Calculated properties

crystal & space group & case & method & remark & result & experiment \\
\hline
Ga2 In1 N6 Sc3 & Cm, No. 8 & neutral In-on-Sc antisite (InSc) (site 2 of 3), 24-atom cell, from the pure elements & r²SCAN+SOC & doubtful: it includes the strain energy of another functional's geometry & defect formation enthalpy ΔH$_{f}$ 4.8 eV & - \\
Ag2 Na1 & Fd$\bar{3}$m, No. 227 & neutral Na-site vacancy (VNa), 24-atom cell, Ag-rich & PBE+D3(BJ) & doubtful: it includes the strain energy of another functional's geometry & defect formation enthalpy ΔH$_{f}$ 1.5 eV & - \\
fluorite-type PtAl$_{2}$ (110) & Fm$\bar{3}$m, No. 225 & 10.4 Å film & DFT-r2SCAN & - & electron work function 4.6 eV & - \\
ordered Sn$_{0.5}$Ge$_{0.5}$Te (010) & Cm, No. 8 & 8.6 Å film & DFT-PBEsol & - & specific surface energy 0.3 J/m^2 & - \\
ordered In$_{0.8}$Ga$_{0.2}$As (100) & Imm2, No. 44 & 6.5 Å film & SCAN & doubtful: it includes the strain energy of another functional's geometry & specific surface energy 0.6 J/m^2 & - \\
Li1 P1 S3 (110) & C2/m, No. 12 & 11.3 Å film & vdW-DF2 & - & conduction band minimum below the vacuum level 4.3 eV & - \\
ordered Zr$_{0.5}$Ti$_{0.5}$O$_{2}$ (001) & P2/c, No. 13 & 5.2 Å film & DFT-PBE & - & conduction band minimum below the vacuum level 3.2 eV & - \\
Al2 Y3 (100) & P4$_{2}$/mnm, No. 136 & 4.1 Å film & DFT-PBE & - & nearest-neighbor distance averaged over all atoms 2.966 angstrom; slab thickness between the outermost nuclei 3.506 angstrom; separation of the closest pair of atoms 2.750 angstrom & - \\
Co2P & Pnma & (001) surface, 6.5 Å film & DFT-PBEsol & - & electron work function 4.9 eV & - \\
Al1 In1 O3 & P1, No. 1 & neutral In-on-Al antisite (InAl) (4-fold site), 30-atom cell & DFT-r2SCAN & - & mean radial displacement of the defect's first coordination shell (positive outward) 0.236 angstrom; maximum host-atom displacement Δr$_{max}$ 0.266 angstrom & - \\
L10 AgAu & P4/mmm, No. 123 & - & AM05+SOC & doubtful: it includes the strain energy of another functional's geometry & formation energy 0.0 eV atom⁻¹ & Ag0.5Au0.5 (alloy, Fm-3m): formation enthalpy -0.95 kcal/mol, or -0.0412 eV/atom (solid solution) \\
face-centered cubic Cd (001) & - & 13.5 Å film & SevenNet-0 (machine-learned potential) & - & specific surface energy 0.4 J/m^2 & Cd (phase not stated): mean surface energy 0.67 J/m² (573 K) \\
C2 Si1 Ti1 & P3m1, No. 156 & substitutional Sc impurity at the Ti site (ScTi) (site 2 of 3), 1 in 9 & DFT-PBE & doubtful & total magnetic moment per cell 0.380 Bohr magnetons; maximum local spin moment 0.044 Bohr magnetons & - \\
Ag & - & (0001)-oriented film, about 7 Å thick & DFT-PBE & - & cell length a 2.913 angstrom; nearest-neighbor distance averaged over all atoms 2.913 angstrom; vertical height h between the lowest and highest atoms 4.790 angstrom & - \\
RhCo & - & (100) film, about 8 Å thick ({0001} on the underlying hexagonal axes), with Ru for the outermost Co & AM05 & - & magnetic moment per atom 0.4 μB/atom & - \\
Nb1 V1 (010) & Cmmm, No. 65 & 13.9 Å film & DFT-PBE & - & specific surface energy 2.1 J/m^2 & - \\
ordered In$_{0.5}$Ga$_{0.5}$As & P1, No. 1 & neutral In-on-Ga antisite (InGa) (site 1 of 3), 24-atom cell, from the pure elements & DFT-PBEsol & - & defect formation enthalpy ΔH$_{f}$ 0.2 eV & - \\
Al1 B1 N2 & Pmc2$_{1}$, No. 26 & substitutional Ge impurity at the B site (GeB), 1 in 8 & DFT-PBEsol & - & cell length a 2.892 angstrom; lattice parameter b 5.050 angstrom; c-axis length 4.609 angstrom; average of the 4 shortest interatomic distances from the doping site 1.954 angstrom; volume change per atom 4.293 % & - \\
β-Si$_{3}$N$_{4}$ (0001) & P6$_{3}$/m, No. 176 & 5.8 Å film & MACE-MPA-0 (machine-learned potential) & - & specific surface energy 2.6 J/m^2 & Si3N4 (phase not stated): mean surface energy 1.8 J/m² (clean powder surface) \\
ordered SiSe$_{0.25}$S$_{1.75}$ & - & freestanding sheet & DFT-PBEsol & - & ionisation energy 6.4 eV & - \\
ordered Ge$_{0.5}$Si$_{0.5}$O$_{2}$ (100) & P$\bar{4}$2$_{1}$m, No. 113 & 4.3 Å film & MACE-MPA-0 (machine-learned potential) & - & specific surface energy 0.9 J/m^2 & - \\
Cu2In2STeSe2 & C2 & - & DFT-PBE & - & average volume per atom 26 Å³ per atom & - \\
Cd2 Ga1 In3 S8 & C2, No. 5 & - & PBE0 & - & calculated band gap E$_{g}$ 2.7 eV & - \\
tetragonal CuI & - & freestanding sheet, 5 layers & GLLB-SC & - & conduction-band effective mass 0.25 m_0 & - \\
α-cristobalite SiO$_{2}$ & - & - & DFT-HSE06 & - & calculated smallest valence-to-conduction band gap at the same k-point 7.360 eV & SiO2 (P42/mnm): optical gap 8.75 eV (single crystal, 290 K, optical absorption threshold) \\
C2 K2 Pt1 & - & (11$\bar{2}$0)-oriented film, about 10 Å thick (on the ordered crystal's own axes), with Na for the outermost K & DFT-PBEsol & - & calculated smallest valence-to-conduction band gap at the same k-point 0.272 eV & - \\
Mo1 O8 Te1 Zr1 & P3m1, No. 156 & - & PBE+D3(BJ) & doubtful & m$_{h}$* (harmonic average over directions) 4.647 m_0 & - \\
wurtzite MgTe & P6$_{3}$mc, No. 186 & neutral Mg-site vacancy (VMg), 36-atom cell, Mg-rich & MACE-MPA-0 (machine-learned potential) & - & defect formation enthalpy ΔH$_{f}$ 2.1 eV & - \\
LaCo2C2 & I4/mmm & - & DFT-PBEsol & - & electronic density of states near the Fermi level (within about 0.4 eV) 0.508 states/eV per atom & - \\
TiW3Al2C2 & P3m1 & - & PET-OMat-S (machine-learned potential) & - & shear modulus (VRH average) 100.8 GPa; Hill-averaged Young's modulus 255.9 GPa; single-crystal elastic constant C11 299.3 GPa; single-crystal elastic constant C12 91.91 GPa; single-crystal elastic constant C13 145.0 GPa; single-crystal elastic constant C33 304.8 GPa & - \\
CuAsN2 & I-42d & (110) surface, 4.8 Å film & DFT-PBE & doubtful: it includes the strain energy of another functional's geometry & specific surface energy 0.5 J/m^2 & - \\
Pt1 S8 Sn1 Zr2 & C2/m, No. 12 & freestanding sheet, 1 layer & PBE+D3(BJ) & - & ionisation energy 6.3 eV & - \\